Simulation summary

* B2NP [I-42d], -2% uniaxial deformation along [100]: M06-SX computed minimum vertical band gap 3.371 eV
* TiSnPtS6 [R3]: HSE06+D3(BJ) (remark: without LO-TO splitting) maximum zone-center phonon frequency (no LO-TO splitting) 354 1/cm
* Pt2AgAu [P2/m]: DFT-r2SCAN DOS near EF (about ±0.2 eV) 0.442 states/eV per atom, Fermi-surface average of vF 6.911 10⁵ m/s
* AgNCO [Cmcm], under biaxial strain of -1% in the (100) plane: HSE06+D3 (remark: doubtful: it relaxed to a cell whose proportions differ from the given one's by over 8%) computed band gap 3.61 eV [observed: unstrained AgNCO (Cmcm): optical gap 4.0 eV (optical)]
* RuTiAl [I4mm]: HISS computed band gap 0.00 eV
* AuCu3Zn4 [P4/mmm], sheared by +4.5% between the [100] and [001] axes: DFT-PBEsol lowest ω_opt(Γ) (< 0 if imaginary) 79.41 1/cm
* CaAuAg [Imm2]: OFR2 ΔHf -0.51 eV per atom
* CdAs2 [I4122]: DFT-r2SCAN GH 21.99 GPa, Young's modulus E in the Hill approximation 56.72 GPa, elastic modulus C11 52.78 GPa, elastic modulus C12 39.04 GPa, elastic modulus C13 34.22 GPa
* LiSi2As3 [Imm2]: DFT-HSE06 ΔHf -0.26 eV per atom
* Cu2Sb-type MnAlGe [P4/nmm], -2% uniaxial strain along [001]: PBEsol+DMFT largest screened d-shell local moment in the paramagnetic phase 2.011 μB, maximum instantaneous local moment of a d shell 2.621 μB
* WMo2STe5 [Cm]: BEEF-vdW electron effective mass 0.69 m_0
* wurtzite ZnTe [P63mc]: PBEsol on HSE06 bands with spin–orbit coupling hole mobility perpendicular to the c axis at 300 K 178.5 cm²/(V s), c-axis hole mobility at 300 K 90.83 cm²/(V s), hole mobility along the stress direction at 300 K 90.83 cm²/(V s), μp (⊥ stress, avg., 300 K) 178.5 cm²/(V s) [observed: ZnTe (F-43m): hole mobility 0.01 m²/(V s), or 100 cm²/(V s) (300 K, p-type); ZnTe (zinc blende, F-43m): hole mobility 100 cm²/(V s) (approximate)]
* Cu3PS4 [Pmn21], under biaxial strain of +1.6% in the (001) plane: DFT-r2SCAN (remark: without LO-TO splitting) maximum zone-center phonon frequency (no LO-TO splitting) 485 1/cm [observed: unstrained Cu3PS4 (Pmn21): highest zone-centre phonon 539 cm⁻¹ (298 K, A' mode, IR and Raman)]
* PtIn2 [Fm-3m], +1.2% biaxial strain in the (111) plane: PET-OMAD-S (machine-learned potential) lowest ω_opt(Γ) (< 0 if imaginary) 131.0 1/cm
* BaMgTe2 [Cm]: AFQMC cohesive energy 3.523 eV per atom
* TaWTi2Si4 [Pmm2]: SevenNet-l3i5 (machine-learned potential) bulk elastic modulus 151 GPa
* Cd3Zn2Te5 [I-4m2]: PET-OMAD-S (machine-learned potential) ΔHf -0.38 eV per atom
* Pd4Mg3Al [I4/mmm]: DFT-r2SCAN ρab (phonon-limited, 300 K) 5.940 μΩ·cm, c-axis resistivity due to electron-phonon scattering at 300 K 5.507 μΩ·cm, total EPC strength λ 0.277, average distance an electron travels between collisions at 300 K 18.25 nm
* Sc2HfTe4 [Cmmm]: vdW-DF2 lowest ω_opt(Γ) (< 0 if imaginary) 41.53 1/cm
* CsMnSe2 [I-4m2]: DFT-PBEsol volume 28.8 A^3/atom
* Hf3SSe2Te3 [P3m1], -4.5% biaxial strain in the (0001) plane, other dimensions held: rVV10 lowest ω_opt(Γ) (< 0 if imaginary) 22.02 1/cm
* Al2Se3 [Cc], under biaxial strain of +2% in the (001) plane: HISS computed band gap 3.42 eV [observed: unstrained Al2Se3 (α, monoclinic, Cc): band gap 3.1 eV]
* CrAg5 [Cmmm]: DFT-PBEsol (remark: doubtful: it relaxed to a cell whose proportions differ from the given one's by over 8%) volume 16.5 A^3/atom
* PbGe4C [P3m1]: DFT-r2SCAN ΔHf 0.52 eV per atom
* SrCd2PbTeSe3 [Pm]: vdW-DF3-opt1 ΔHf -0.82 eV per atom
* B20 NiSi, +2.4% uniaxial deformation along [001], cell otherwise fixed: DFT-PBEsol DOS near EF (about ±0.2 eV) 0.341 states/eV per atom, total energy per atom referenced to zero strain 4.964 meV/atom, σ (uniaxial, tension positive) 5.518 GPa
* Tl2Ga3P3S3 [Pm]: DFT-HSE06 average distance from the Ga site to its 4 nearest neighbors 2.355 Å
* MgZn5S2Se2Te2 [P1]: DFT-r2SCAN electron effective mass 0.15 m_0
* Ca2TeI2 [R-3m]: RPA@r²SCAN ΔHf -1.97 eV per atom
* Ti2CoSi [F-43m]: DFT-PBEsol net magnetization 0.75 μB per atom
* In3AlN3P [P3m1]: DFT-HSE06 ΔHf -0.16 eV per atom
* BiSeCl [P3m1]: PET-OMat-S+D3(BJ) (machine-learned potential) volume 29.5 A^3/atom